Calculated properties

With r2SCAN+rVV10, we obtain for CoAgCuAl (I-4m2) a density of states within about 0.4 eV of the Fermi level of 0.400 states/eV per atom and a largest spin moment on one atom of 1.782 μB.

Measurements on unstrained MoN (P63mc) find a volume of 10.01 Å³/atom (diffraction). Calculations on NiAs-type MoN (biaxial ε_∥ = +1.5%, (0001) plane) with SevenNet-0 (machine-learned potential) yield a volume of 10.4 Å³ per atom.

Experimentally, CdTe (F-43m) has a shear modulus of 14.2 GPa, a Young's modulus of 37.3 GPa and a Poisson's ratio of 0.4. Experimentally, CdTe (zincblende, F-43m) has a longitudinal speed of sound of 3.4 km/s (300 K) and a transverse speed of sound of 1.7 km/s (300 K). With Stillinger-Weber (force field), we obtain for cinnabar-type CdTe a shear modulus (Hill average) of 5.98 GPa, a Young's modulus (Hill average) of 16.62 GPa, an energy relative to the wurtzite structure of 276.5 meV/atom, a Poisson's ratio (Hill average) of 0.390, a longitudinal speed of sound in a polycrystal of 2.327 km/s and a transverse speed of sound in a polycrystal of 0.987 km/s.

Calculations on Sn2Ge5Si5 (P3m1, No. 156) with MACE-MPA-0 (machine-learned potential) yield a shear modulus (Hill average) of 32.26 GPa, a Young's modulus (Hill average) of 83.83 GPa, an elastic constant C11 of 114.2 GPa, an elastic constant C12 of 47.27 GPa, an elastic constant C13 of 42.92 GPa and an elastic constant C33 of 133.1 GPa.

Calculations on AlGa2BiP4 (Pm, No. 6) with PBE yield a volume of 23.2 Å³ per atom.

Experiment gives HgBaO2 (P6322) a volume of 20.59 Å³/atom (diffraction). With LDA, we obtain for HgBaO2 (R-3m, No. 166) a volume of 21.9 Å³ per atom.

Calculations on AlScO3 (R32, No. 155) (biaxial ε_∥ = -1.5%, (10-10) plane) with rigid-ion Morse (force field) yield an energy relative to the unstrained cell of 5.699 meV/atom and a mean in-plane stress, positive in tension of -6.120 GPa.

With PBE, we obtain for CrWHfC3 (P3m1, No. 156) a resistivity times mean free path, ρλ (mean over directions) of 24.06 10⁻¹⁶ Ω m², a resistivity times mean free path, ρλ (in the basal plane) of 25.36 10⁻¹⁶ Ω m² and a resistivity times mean free path, ρλ (along c) of 21.82 10⁻¹⁶ Ω m².

Calculations on InAu3 (P-3m1, No. 164) with rSCAN (remark: doubtful: it includes the strain energy of another functional's geometry) yield a formation energy of -0.02 eV per atom.

With rev-vdW-DF2, we obtain for SnZrCs4I12 (R-3m, No. 166) (biaxial ε_∥ = +2.25%, (11-20) plane) a calculated band gap of 0.55 eV.

In experiments on HfTiO4 (orthorhombic, Pbcn), the optical gap is 3.42 eV (film, annealed, indirect allowed transition, XPS Hf:Ti 0.38:0.62, optical absorption). With GLLB-SC, we obtain for HfTiO4 (P4/mmm) a calculated band gap of 3.08 eV.

As measured, GaS (P63/mmc) has a volume of 21.57 Å³/atom (diffraction). With PBE+D3(BJ), we obtain for GaS (P-6m2) a volume of 21.4 Å³ per atom.

With PBE, we obtain for Co3HoSi7 (R-3c, No. 167) a formation energy of -0.54 eV per atom.

Calculations on Al3YLa2O9 (Cmmm, No. 65) (biaxial ε_∥ = +0.8%, (001) plane) with optB88-vdW yield an electron effective mass of 0.52 electron masses.

With PBEsol, we obtain for PbSnGe2 (Pmm2, No. 25) (biaxial ε_∥ = -1.6%, (100) plane) a lowest optical phonon at the zone centre (negative if imaginary) of 23.15 cm⁻¹.

With PBE, we obtain for Mn6PAs3 (Cmc21, No. 36) a magnetic moment of 1.43 μB per atom.

With PBE, we obtain for Ni6FeMn (P4/mmm, No. 123) (uniaxial strain ∥ [001]: +1.6%) a magnetic moment of 1.25 μB per atom.

With PBEsol, we obtain for Zr2Rh (I4/mcm) (-0.75% biaxial strain in the (001) plane) a density of states within about 0.2 eV of the Fermi level of 1.329 states/eV per atom, an energy relative to the unstrained cell of 1.439 meV/atom and a mean in-plane stress, positive in tension of -1.802 GPa.

When FePt (P4/mmm) is measured, the volume is 13.80 Å³/atom (diffraction). With r2SCAN+rVV10, we obtain for FePt (Pm-3m, No. 221) (remark: not the ground state) a volume of 14.1 Å³ per atom.

Calculations on MnTiCa2O6 (P4/mmm, No. 123) with AM05 (remark: not the ground state; doubtful: it includes the strain energy of another functional's geometry) yield a formation energy of -2.77 eV per atom.

With PBEsol, we obtain for ScLaCdO4 (I4mm, No. 107) a volume of 14.2 Å³ per atom.

With PBE, we obtain for GaInAsP (Pmm2, No. 25) a formation energy of -0.28 eV per atom.

Calculations on Sn2Si3C2Ge3 (R3m, No. 160) (biaxial ε_∥ = +1.2%, (0001) plane) with SevenNet-l3i5 (machine-learned potential) (remark: doubtful: it relaxed to a cell whose proportions differ from the given one's by over 8%) yield an energy relative to the unstrained cell of 0.681 meV/atom and a mean in-plane stress, positive in tension of 0.477 GPa.

Calculations on SnAuMgLi (F-43m, No. 216) with vdW-DF-cx yield a bulk modulus of 67 GPa.